At the HSE level, Ag5Sn (space group R32) shows an average volume per atom of 18.6 Å3/atom.

According to MACE-MPA-0+D3(BJ) (machine-learned potential), HfZr2Se3S3 (space group P1) has an average volume per atom of 23.1 Å3/atom.

At the GGA-PBEsol level, ZrTi4NbN6 (space group P3m1) shows an average volume per atom of 9.9 Å3/atom.

At the LDA level, Ge$_{2}$Si (space group I4$_{1}$/amd) (-1% biaxial strain in the (110) plane) shows an average volume per atom of 21.1 Å3/atom.

According to HSEsol, V$_{8}$Pt (space group I4/mmm) has an average volume per atom of 12.8 Å3/atom.

According to PET-MAD-S 1.6 (machine-learned potential), Au2AgZn (space group P4/mmm) (at 6 GPa) has an average volume per atom of 15.9 Å3/atom.

According to HSE, Pb$_{5}$Hg$_{2}$S$_{6}$Se (space group Imm2) has an average volume per atom of 33.3 Å3/atom.

According to MACE-MPA-0 (machine-learned potential), Pb$_{5}$CdS$_{5}$Se (space group P3m1) has an average volume per atom of 26.6 Å3/atom.

According to r2SCAN+D3(BJ), chalcopyrite AgInSe2 (space group I-42d) has an average volume per atom of 27.6 Å3/atom. Experimentally, it has a volume of 27.27 Å³/atom (diffraction).

According to PET-OMAD-S (machine-learned potential), WMoRu4Ir2 (space group Amm2) has an average volume per atom of 14.0 Å3/atom.

According to optB88-vdW, Pd$_{2}$Ni$_{4}$ZnCd$_{5}$ (space group I4/mmm) has an average volume per atom of 15.7 Å3/atom.

According to HSE06+D3(BJ), AlGaS$_{2}$ (space group Cm) has an average volume per atom of 21.0 Å3/atom.

According to HSE, Ac$_{2}$Lu$_{2}$Te$_{5}$S (space group Cm) has an average volume per atom of 32.9 Å3/atom.

At the SevenNet-0 (machine-learned potential) level, Y$_{6}$C$_{2}$NO$_{3}$ (space group C2/m) shows an average volume per atom of 15.1 Å3/atom.

At the r2SCAN+D3(BJ)-ATM level, Li$_{2}$TiN$_{2}$ (space group P$\bar{3}$m1) (+2.4% uniaxial strain along [1-100]) shows an average volume per atom of 8.7 Å3/atom.

At the r²SCAN level, AlGaP$_{2}$Te$_{6}$Se$_{2}$ (space group P1) shows an average volume per atom of 32.3 Å3/atom.